Calculated properties

[r2SCAN] post-perovskite PtCaO3: shear modulus = 80.5 GPa, tensile modulus = 209 GPa, Poisson's ratio = 0.30, ρ = 8.23 g/cm³, bulk modulus under hydrostatic loading = 168 GPa, universal elastic anisotropy (AU) = 0.70
[r2SCAN+rVV10] Sn2Tl2S5 (C2/c): shear modulus = 15.3 GPa, tensile modulus = 40.0 GPa, Poisson's ratio = 0.31, ρ = 5.73 g/cm³, bulk modulus under hydrostatic loading = 33.7 GPa, universal elastic anisotropy (AU) = 0.68; vs observed: density 5.73 g/cm³ (X-ray density, X-ray diffraction)
[r2SCAN] In4Pt2LaCa (Amm2): shear modulus = 32.1 GPa, tensile modulus = 85.0 GPa, Poisson's ratio = 0.32, ρ = 9.17 g/cm³, bulk modulus under hydrostatic loading = 79.2 GPa, universal elastic anisotropy (AU) = 1.1
[r2SCAN+rVV10] La4Sr2P3O2 (I4/mmm): shear modulus = 36.4 GPa, tensile modulus = 93.5 GPa, Poisson's ratio = 0.29, ρ = 5.18 g/cm³, bulk modulus under hydrostatic loading = 72.7 GPa, universal elastic anisotropy (AU) = 0.22
[r2SCAN+rVV10] C8H7FO3 (C2): shear modulus = 6.0 GPa, tensile modulus = 16.1 GPa, Poisson's ratio = 0.34, ρ = 1.57 g/cm³, bulk modulus under hydrostatic loading = 15.9 GPa, universal elastic anisotropy (AU) = 5.6
[r2SCAN+rVV10] HfGeCl6 (P-31c): shear modulus = 7.7 GPa, tensile modulus = 19.9 GPa, Poisson's ratio = 0.29, ρ = 3.60 g/cm³, bulk modulus under hydrostatic loading = 14.9 GPa, universal elastic anisotropy (AU) = 0.94
[r2SCAN] Ni4Mg3P4 (Immm): shear modulus = 69.0 GPa, tensile modulus = 178 GPa, Poisson's ratio = 0.29, ρ = 4.95 g/cm³, bulk modulus under hydrostatic loading = 138 GPa, universal elastic anisotropy (AU) = 0.39
[r2SCAN] Sc3Ga (P63/mmc): shear modulus = 42.4 GPa, tensile modulus = 106 GPa, Poisson's ratio = 0.25, ρ = 4.03 g/cm³, bulk modulus under hydrostatic loading = 70.5 GPa, universal elastic anisotropy (AU) = 0.08
[r2SCAN] Cu2BiLa3O8 (P4mm): shear modulus = 57.3 GPa, tensile modulus = 151 GPa, Poisson's ratio = 0.32, ρ = 7.35 g/cm³, bulk modulus under hydrostatic loading = 134 GPa, universal elastic anisotropy (AU) = 1.0
[r2SCAN] PtGeSe (Pca21): shear modulus = 77.2 GPa, tensile modulus = 194 GPa, Poisson's ratio = 0.26, ρ = 10.3 g/cm³, bulk modulus under hydrostatic loading = 134 GPa, universal elastic anisotropy (AU) = 0.26; vs observed: density 10.57 g/cm³ (X-ray density)
[r2SCAN] InAgZr4 (Cmmm): shear modulus = 29.3 GPa, tensile modulus = 79.6 GPa, Poisson's ratio = 0.36, ρ = 7.46 g/cm³, bulk modulus under hydrostatic loading = 91.0 GPa, universal elastic anisotropy (AU) = 2.6
[r2SCAN] Ta5Ru (P4/mmm): shear modulus = 85.3 GPa, tensile modulus = 227 GPa, Poisson's ratio = 0.33, ρ = 16.2 g/cm³, bulk modulus under hydrostatic loading = 225 GPa, universal elastic anisotropy (AU) = 0.09
[r2SCAN+rVV10] CaAl6S4O28H12 (R-3m): shear modulus = 54.3 GPa, tensile modulus = 130 GPa, Poisson's ratio = 0.20, ρ = 2.85 g/cm³, bulk modulus under hydrostatic loading = 64.3 GPa, universal elastic anisotropy (AU) = 0.84
[r2SCAN+rVV10] C9H16N3O2P (P21): shear modulus = 6.5 GPa, tensile modulus = 16.9 GPa, Poisson's ratio = 0.30, ρ = 1.49 g/cm³, bulk modulus under hydrostatic loading = 13.8 GPa, universal elastic anisotropy (AU) = 1.1
[r2SCAN+rVV10] InBa7Sb2O2 (I4/mmm): shear modulus = 21.1 GPa, tensile modulus = 53.4 GPa, Poisson's ratio = 0.26, ρ = 5.38 g/cm³, bulk modulus under hydrostatic loading = 37.3 GPa, universal elastic anisotropy (AU) = 0.05
[r2SCAN] InZrCu2 (P63/mmc): shear modulus = 60.2 GPa, tensile modulus = 156 GPa, Poisson's ratio = 0.30, ρ = 8.29 g/cm³, bulk modulus under hydrostatic loading = 127 GPa, universal elastic anisotropy (AU) = 0.04
[r2SCAN] La2PdPt3P4 (P-4m2): shear modulus = 61.7 GPa, tensile modulus = 162 GPa, Poisson's ratio = 0.32, ρ = 10.1 g/cm³, bulk modulus under hydrostatic loading = 148 GPa, universal elastic anisotropy (AU) = 0.10
[r2SCAN] GaPd2Ba (Pmmn): shear modulus = 19.1 GPa, tensile modulus = 51.5 GPa, Poisson's ratio = 0.35, ρ = 7.37 g/cm³, bulk modulus under hydrostatic loading = 55.4 GPa, universal elastic anisotropy (AU) = 1.3
[r2SCAN] Al4Au2Y3 (C2/m): shear modulus = 56.8 GPa, tensile modulus = 140 GPa, Poisson's ratio = 0.24, ρ = 6.68 g/cm³, bulk modulus under hydrostatic loading = 85.3 GPa, universal elastic anisotropy (AU) = 0.29
[r2SCAN] In2Y6BO (Fm-3m): shear modulus = 58.4 GPa, tensile modulus = 140 GPa, Poisson's ratio = 0.20, ρ = 5.53 g/cm³, bulk modulus under hydrostatic loading = 76.5 GPa, universal elastic anisotropy (AU) = 0.00
[r2SCAN] PtPd3V2 (Pmm2): shear modulus = 85.9 GPa, tensile modulus = 224 GPa, Poisson's ratio = 0.31, ρ = 11.8 g/cm³, bulk modulus under hydrostatic loading = 191 GPa, universal elastic anisotropy (AU) = 1.0
[r2SCAN+rVV10] BiIn2As (I-42d): shear modulus = 21.9 GPa, tensile modulus = 56.9 GPa, Poisson's ratio = 0.30, ρ = 6.54 g/cm³, bulk modulus under hydrostatic loading = 47.7 GPa, universal elastic anisotropy (AU) = 0.69
[r2SCAN] Al4GaRhSc (P4/mmm): shear modulus = 70.0 GPa, tensile modulus = 173 GPa, Poisson's ratio = 0.24, ρ = 4.61 g/cm³, bulk modulus under hydrostatic loading = 109 GPa, universal elastic anisotropy (AU) = 0.21
[r2SCAN+rVV10] simple cubic bismuth (Pm-3m): shear modulus = 20.4 GPa, tensile modulus = 54.3 GPa, Poisson's ratio = 0.33, ρ = 10.3 g/cm³, bulk modulus under hydrostatic loading = 54.0 GPa, universal elastic anisotropy (AU) = 7.2; vs observed: Bi (R-3m): shear modulus 12 GPa, Young's modulus 31.9 GPa (293 K), Poisson's ratio 0.33 (polycrystal, 295 K), bulk modulus 30 GPa; Bi (native bismuth, R-3m): density 9.8 g/cm³